Within r2SCAN+rVV10, the (001) surface of thallium iodide (TlI) (I4/mmm, no. 139) is found to have a semilocal ionization energy of 5.60 eV and an EA (semi-local DFT) of 3.25 eV. Measurements on TlI (Cmcm) find an ionisation energy of 5.6 eV (photoelectric emission) and an electron affinity of 3 eV.
mazorite (barium phosphate) was studied in DFT (r2SCAN), where its calculated density equals 5.22 g/cc, its energy above the lowest-energy combination of other phases equals -143 meV atom⁻¹ and its cohesive energy equals 5.87 eV per atom. Experiment gives it a density of 5.25 g/cm³.
LiRhF4 (P21/c) was studied in hybrid DFT (HSE06), where its calculated electronic band gap equals 3.07 eV.
Within HSE (33% exact exchange) defect energies in mass action, GaAs, doped with 10^17.2 cm⁻³ Zn, grown at 550 °C with anion share 0.3 (remark: an upper limit) is found to have a decimal logarithm of the compensation charge density in cm⁻³ of 12.
Within r2SCAN+rVV10, SbScSr (P4/nmm, no. 129) is found to have a net magnetization of 0.58 Bohr magnetons per atom.
HfN₄TiZn₂ (Cm, no. 8) was studied in HSE06+D3, where its E_form equals -1.05 eV per atom.
Within r2SCAN+rVV10, BaAlGe (P-6m2) is found to have a calculated density of 4.67 g/cc, an energy above the lowest-energy combination of other phases of -18 meV atom⁻¹, a cohesive energy of 3.93 eV per atom and a N(EF) of 0.46 per eV per atom.
Within rev-vdW-DF2, the (001) surface of thorium nitride iodide (ThNI) (P4/nmm, no. 129) is found to have an E_vac − E_VBM of 6.07 eV.
Within DFT (r2SCAN), hydrogen in an interstitial position (Hᵢ) in Co₃Sc₂Si₅ (C2/c, no. 15) is found to have an E_bind (single H interstitial) of -0.42 eV, a lattice volume expansion due to a single hydrogen interstitial of 2.3 Å³ and a change in total magnetic moment of the cell on adding one H atom of 0.05 Bohr magnetons.
The (401̄) surface of tungsten triboride (WB₃) (C2/m, no. 12) was studied in DFT (r2SCAN), where its electron work function equals 4.86 eV.
a BaNiSn₃(112) slab (I4mm, no. 107) (no spin) was studied in DFT (PBE), where its γ_surf equals 0.57 J/m2.
Cd₃Cl₁₆HgLi₈ (Pm, no. 6) was studied in r2SCAN+rVV10, where its calculated electronic band gap equals 2.70 eV.
Within DFT (r2SCAN), a Re₅Si₃(100) slab (I4/mcm, no. 140) is found to have an electron work function of 4.55 eV.
a GeInLiO₄(001) slab (P4₁22, no. 91) was studied in band alignment in G0W0 (on r2SCAN's bands), where its G0W0 ionization potential equals 9.73 eV and its E_vac − E_CBM (G0W0, most stable face) equals 4.91 eV.
Within rev-vdW-DF2, germanium selenide (GeSe) (Imm2, no. 44) is found to have a calculated direct gap Eg^dir of 0.14 eV. Experiment gives GeSe (Pnma) a smallest direct gap of 1.15 eV (single crystal, room-temperature absorption).
a layer of In₄PAs₃ on +0.5%-strained AlIn₃As₄, starting with the cation plane was studied in our DFT code (LDA) (remark: positive if it keeps its carrier in the second material), where its VBM offset equals -0.0928 eV and its ΔEc equals -0.198 eV.
Within r2SCAN+rVV10, ilmenite magnesium metastannate is found to have an average volume per atom of 11.2 Å³ per atom.
Cl₂F₂KSc (P4/mmm, no. 123) was studied in DFT (r2SCAN), where its calculated electronic band gap equals 4.82 eV.
B-doped Si with a doping level of 10^19.85 cm⁻³ and a growth temperature of 900 °C was studied in VASP (PBEsol with hybrid band edges), where its log10 of the p-type carrier density in 1/cm³ equals 19.85, its acceptor ionization energy equals 0.0274 eV, its log₁₀ of the solute saturation concentration in cm⁻³ equals 19.36 and its dopant supersaturation equals 0.232 eV.
Pa₃Sb (Pm3̄m, no. 221) was studied in DFT (PBE), where its E_form equals -0.36 eV per atom.
Within DFT (r2SCAN), C₂EuNi (Amm2, no. 38) is found to have a highest magnetic moment on any atom of 6.64 Bohr magnetons, a magnetisation μ0M of 1.54 T, an absolute spin polarisation at the Fermi level of 88 % and an energy of the lowest non-ferromagnetic order relative to the ferromagnetic state of 33 meV per magnetic atom.
Within our DFT code (r2SCAN, Freysoldt), Sn in Al26Ga19In3N48 is found to have a depth of the (+/−) charge transition level of -0.295 eV, a defect correlation energy U of 0.669 eV and a photoionization energy of 1.16 eV.
B-segregated Σ5(310) grain boundary in Ta (two solute atoms) was studied in our DFT code (PBE), where its grain boundary formation energy equals -1.22 J/m2, its interfacial separation energy equals 5.01 J/m2 and its strengthening/embrittling energy (positive if embrittling) equals -1.78 eV per solute.
Mg-doped GaAs (10^18 cm⁻³) grown at 1000 °C with an anion share of 0.25 was studied in VASP (PBEsol with hybrid band edges), where its log10 of the p-type carrier density in 1/cm³ equals 17.96, its acceptor ionization energy equals 0.0203 eV, its log₁₀ of the solute saturation concentration in cm⁻³ equals 19.10 and its dopant supersaturation equals -0.542 eV.